[rVV10] GeWO5 in Pmma (remark: doubtful: the gap is so narrow that the bands may be inverted): mean electron effective mass = 0.23 m_e
[PET-OMAD-S (machine-learned potential)] rutile SnO2 in P42/mnm, no. 136, Si_Sn, 1 in 8: substitution energy = -2.01 eV
[PBEsol] orthorhombic BaSi in Cmcm, no. 63, (001) surface plane, 16.4 Å film: density of states at the Fermi level = 0.420 states/eV per atom
[r2SCAN] hexagonal YNiAl in P-62m, no. 189, (10-10) surface plane, 6.0 Å film (remark: doubtful: it includes the strain energy of another functional's geometry): surface energy = 1.56 J/m2
[PBEsol] tetragonal CuCr2Se4 in I41/amd, no. 141, Fe_Cu, 1 in 4 (remark: doubtful: the average over energy may be far from the value at the Fermi level itself, and can even change the other way): density of states within about 0.4 eV of the Fermi level = 0.410 states/eV per atom
[PBE] AlN, (11-20) surface plane, 6.3 Å film: electron affinity = 3.06 eV; vs measured: AlN (P63mc): electron affinity = 1.9 eV
[PBEsol+D3(BJ)] tetragonal ordered Al0.5Ga0.5P in P-4m2, no. 115: volume = 20.1 Å³/atom
[PBEsol] triclinic SrCaMg2O8 in P-1, no. 2: formation energy = -1.83 eV/atom
[PBE] LaSH in P4/nmm, (100) surface, 4.1 Å film: electron affinity = 2.83 eV
[r2SCAN] rhombohedral Ta2Nb2C3 in R3m, no. 160, V_C^0 (next to 6 Ta), 28-atom cell: density of states within about 0.4 eV of the Fermi level = 0.389 states/eV per atom
[PET-MAD-S 1.6 (machine-learned potential)] trigonal InGa3As2Sb2 in P3m1, no. 156: shear modulus (Hill average) = 29.08 GPa, Young's modulus (Hill average) = 73.60 GPa, elastic constant C11 = 90.26 GPa, elastic constant C12 = 33.80 GPa, elastic constant C13 = 26.51 GPa, elastic constant C33 = 118.5 GPa
[r2SCAN+D3(BJ)] BN, C_N in a sheet, 1 in 16: substitution energy = 4.35 eV
[PBEsol] rhombohedral Ga2CO in R3m, no. 160, (11-20) surface plane, 9.9 Å film: mean distance to the nearest neighbour = 1.909 Å, distance between the film's outermost nuclei = 8.775 Å, shortest distance between two atoms = 1.823 Å
[PBE+U] orthorhombic V2O5 in Pmmn, no. 59, (010) surface plane, 17.3 Å film: calculated band gap = 1.36 eV; vs measured: bulk V2O5 (Pmmn): optical gap = 2.31 eV (powder, diffuse reflectance)
[PET-OMAD-S+D3(BJ) (machine-learned potential)] monoclinic W2MoS3Se3 in Cm, no. 8, two-dimensional crystal, 2 layers: cleavage energy = 0.91 J/m2
[RPBE] cubic NaSbO3 in Fd-3m, no. 227, V_Na^0, 40-atom cell: calculated widest gap near the Fermi level = 1.332 eV, calculated gap between filled and empty levels = 0.000 eV; vs measured: undoped NaSbO3 (ilmenite, R-3): band gap = 3.6 eV
[LDA] TiMoN2 in P-3m1, neutral B interstitial, 36-atom cell, from the pure elements (remark: doubtful: it includes the strain energy of another functional's geometry): formation energy = 2.04 eV
[LDA] trigonal InGaAsP in P3m1, no. 156, (11-20) surface plane, 4.1 Å film: ionization energy = 5.75 eV
[PBE] hexagonal BaPbV2Se6 in P-6m2, no. 187: net magnetic moment = 0.16 μB/atom
[LDA] orthorhombic Ta2NbC3 in Immm, no. 71, (010) surface plane, 4.5 Å film: work function = 3.78 eV
[PBEsol] monoclinic FePd5 in Cm, no. 8: largest spin moment on one atom = 3.205 μB
[r2SCAN+D3(BJ)] rhombohedral ordered In0.5Ga0.5S in R3m, no. 160, two-dimensional crystal, 1 layer: mean distance to the nearest neighbour = 2.429 Å, height between the outermost atoms = 4.901 Å, lattice constant a = 3.711 Å
[PBE+D3] tetragonal AgInSe2, (110) surface plane, 8.6 Å film: electron affinity = 4.31 eV
[PBE+D3(BJ)] rhombohedral WS2, two-dimensional crystal, 1 layer: electron affinity = 3.72 eV